First-principles data

PBEsol predicts that monoclinic LaPb2TaO6 (C2/m) (-1.2% isotropic strain within the (001) plane) has a volume of 15.2 A^3/atom.
rev-vdW-DF2 gives tetragonal Sb2RhCoO6 (P4mm) a theoretical density of 7.055 g/cm^3, an average nearest-neighbor distance of 2.004 Å, a unit cell dimension a of 3.803 Å, a c of 8.159 Å and an average distance from the Rh site to its 6 nearest neighbors of 1.998 Å.
PBEsol+D3(BJ) predicts that orthorhombic AgBiSCl2 (Cmcm) has a m_e* of 0.34 m0.
r2SCAN predicts that ScPb2NbO6 (Amm2) (-1% biaxial strain in the (001) plane) (remark: doubtful) has a m_e* of 1.01 m0.
PET-OMat-S (machine-learned potential) predicts that hexagonal NiCu2Sn (P-6m2) has an E_form of 0.27 eV atom⁻¹. When NiCu2Sn (alloy, Fm-3m) is measured, the formation enthalpy is -56.39 kJ/mol (298 K, tin solution drop calorimetry).
PET-OMat-S (machine-learned potential) gives pyrite-type germanium(IV) oxide (remark: without LO-TO splitting) a highest phonon wavenumber at q = 0 (without LO–TO splitting) of 657 1/cm. As measured, GeO2 (rutile-type, P42/mnm) has a highest zone-centre phonon of 873 cm⁻¹ (300 K, micro-Raman spectroscopy).
mBJ gives orthorhombic TiSi3O8 (Immm) (in the SnSi3O8 lattice) a theoretical band-gap energy of 2.97 eV.
PET-MAD-S 1.6 (machine-learned potential) predicts that trigonal SnP (tin monophosphide) (P-3m1) has a stiffness matrix element C44 of 24.75 GPa, a Poisson's ratio (Hill) of 0.312, a longitudinal sound velocity v_l (polycrystalline) of 3.608 km s⁻¹, a transverse elastic wave velocity in the polycrystal of 1.888 km s⁻¹ and a Debye temperature (elastic) of 213.6 K.
r2SCAN predicts that rock-salt magnesium selenide has a unit cell dimension a of 5.464 Å, a theoretical density of 4.205 g/cm^3, an average nearest-neighbor distance of 2.732 Å and a shortest Mg nearest-neighbor distance of 2.732 Å. When MgSe (Fm-3m) is measured, a = 5.45 Å (rock-salt, 298 K) and the density is 4.2 g/cm³ (rock salt).
r2SCAN predicts that rhombohedral Ag6Ni6MnO14 (R-3) has a magnetic moment of 0.33 Bohr magnetons per atom.
r2SCAN gives rhombohedral KO3Br (R3m) ([0001], [11-20] shear strain component = +1.5%) a m_e* of 0.66 m0.
r2SCAN gives SnSi4C5 (I-4m2) (remark: doubtful: it includes the strain energy of another functional's geometry) an E_form of -0.07 eV atom⁻¹.
PBEsol gives orthorhombic WMoO6 (Pmm2) a theoretical band-gap energy of 0.21 eV.
r2SCAN predicts that KVTe2 (R3m) has a magnetic moment of 0.50 Bohr magnetons per atom.
TPSS predicts that trigonal SnSi5C6 (P3m1) (under uniaxial strain of +4.5% in the [0001] direction, other dimensions fixed) has a theoretical band-gap energy of 0.53 eV.
PBE predicts that orthorhombic HfZr2Ni3Al3 (Amm2) has a distance from Hf to its farthest first-shell neighbor of 3.017 Å.